DFT results

HISS+SOC gives Bi2SrO4 (space group C2/m) a calculated smallest direct gap of 4.194 eV.

GLLB-SC gives tetragonal BaO2 (space group I4/mmm) a calculated smallest direct gap of 5.505 eV.

evGW0@r2SCAN gives wurtzite gallium(III) nitride a calculated smallest direct gap of 3.464 eV. Experiment gives it a band gap of 3.4 eV (wurtzite, optical).

hybrid DFT (HSE06) gives AlGaS2Se (space group Cm) (ε_biax = +1% in the (100) plane) a calculated smallest direct gap of 3.046 eV, an energy relative to the unstrained cell of 1.240 meV/atom and a mean in-plane stress, positive in tension of 0.832 GPa.

hybrid DFT (HSE06) predicts that PbZn3SeTe3 (space group Pmm2) (on the lattice of PbCd3SeTe3) has a calculated smallest direct gap of 2.024 eV.

DD-r2SCANH+SOC gives BeZn3Te4 (space group I-42m) a calculated smallest direct gap of 2.744 eV.

mBJ predicts that In4P3As (space group Amm2) has a calculated smallest direct gap of 1.214 eV.

PBEsol0+SOC predicts that NbSc2LiO6 (space group R3) (biaxially strained by +4.5% in the (0001) plane, cell otherwise fixed) has a calculated smallest direct gap of 6.103 eV, an energy relative to the unstrained cell of 48.90 meV/atom and a mean in-plane stress, positive in tension of 14.21 GPa.

QSGW gives hexagonal boron nitride ([11-20], [0001] shear strain component = +1.2%) (remark: doubtful: the step to a band edge, which was taken from another method's bands, may not hold here) a calculated smallest direct gap of 7.355 eV. When BN (hexagonal (h-BN), P63/mmc) is measured, the smallest direct gap is 6.45 eV (film, doped, 300 K, photocurrent excitation spectroscopy).

evGW0@PBEsol gives wurtzite gallium(III) phosphide (at p = 0.5 GPa) a calculated smallest direct gap of 2.285 eV. In the lab, GaP (P63mc) shows a band gap of 2.19 eV (nanostructure, film, 10 K, photoluminescence excitation).

hybrid DFT (HSE06) predicts that Ga3NP2 (space group Imm2) (biaxially strained by +1.6% in the (001) plane, cell otherwise fixed) has a calculated smallest direct gap of 1.133 eV.

hybrid DFT (HSE06) gives YNaSeTe (space group I212121) (ε_biax = -0.8% in the (001) plane) a calculated smallest direct gap of 3.267 eV.

PBEsol+D3(BJ) predicts that Sn2Ca3SrO8 (space group Pm) has a calculated smallest direct gap of 2.854 eV.

hybrid DFT (HSE06) gives YAuSTe (space group R-3m) a calculated smallest direct gap of 2.051 eV.

rev-vdW-DF2 gives WSTe (space group R3m) (at p = 0.5 GPa) a calculated smallest direct gap of 1.454 eV.

hybrid DFT (HSE06) gives SnInRbBr6 (space group P312) a calculated smallest direct gap of 3.168 eV.